Task: estimate the PBE0 result for MgV2O6 in C2/m.
Answer: theoretical smallest direct gap 4.816 eV

Task: estimate the WC result for the (11-20) surface of WSiC2 in R3m (6.2 Å film).
Answer: EA 4.55 eV

Q: What does LDA give for Bi₃GaIn₃Sb in Pmm2 (remark: doubtful: it includes the strain energy of another functional's geometry)?
A: The formation energy is 0.04 eV per atom.

Task: estimate the PET-MAD-S 1.6 (machine-learned potential) result for K₂S₂Se in Cmc2₁.
Answer: bulk modulus B_0 19 GPa

Q: What does MACE-MPA-0 (machine-learned potential) give for NV(110) surface in F4̄3m (4.6 Å thin film)?
A: The surface energy per unit area is 1.22 J m⁻².

Q: What does LDA give for the (0001) surface of GaAlO3 in R-3 (4.4 Å film) (remark: doubtful: it includes the strain energy of another functional's geometry)?
A: The surface energy per unit area is 1.41 J m⁻².

Task: estimate the PBEsol result for a two-dimensional structure of S₅SeSn₄Te₂.
Answer: density of states N(E) averaged over approximately E_F ± 0.4 eV 0.172 states/eV per atom

Q: What does r2SCAN give for BrCl₄Cs₂ITi(100) surface in I4mm (11.1 Å thin film)?
A: The EA is 4.76 eV.

Q: What does LDA give for Al₄CdO₈Zn in F4̄3m?
A: The formation energy is -2.86 eV per atom.

Q: What does LDA give for PdSeO3 in P21/m?
A: The V/N is 13.6 Å³/atom.
As measured, it has a volume of 15.14 Å³/atom (193 K, diffraction).

Task: estimate the PBE+D3(BJ) result for Cl₃K₂Na in P3̄m1.
Answer: theoretical electronic band gap 4.98 eV

Q: What does PBEsol give for Al₃As₄Ga in P3̄m1?
A: The lattice constant a is 3.739 angstrom, the c lattice constant is 12.07 angstrom, the crystallographic density D_x is 5.117 g cm⁻³, the nearest-neighbor distance averaged over all atoms is 2.624 angstrom and the shortest interatomic contact is 2.615 angstrom.

Task: estimate the MACE-MPA-0+D3(BJ) (machine-learned potential) result for a Ge atom occupying an In lattice site (Ge_In) (next to 2 As and 2 Sb) in AlAs₅Ga₃In₂Sb in Cm (1 out of 6).
Answer: substitution energy 0.31 eV

Task: estimate the MACE-MPA-0+D3(BJ) (machine-learned potential) result for CaO₃Sn in R3̄.
Answer: formation energy -2.54 eV per atom

Task: estimate the RPBE result for W substituting for Ti in Ti2AlN in P63/mmc (1 in 16).
Answer: density of states N(E) averaged over approximately E_F ± 0.4 eV 0.430 states/eV per atom

Task: estimate the PBE+D3(BJ) result for a neutral missing C atom (V_C) (site 2 of 3) in CSn in P6₃mc (36-site supercell).
Answer: theoretical HOMO-LUMO gap 0.000 eV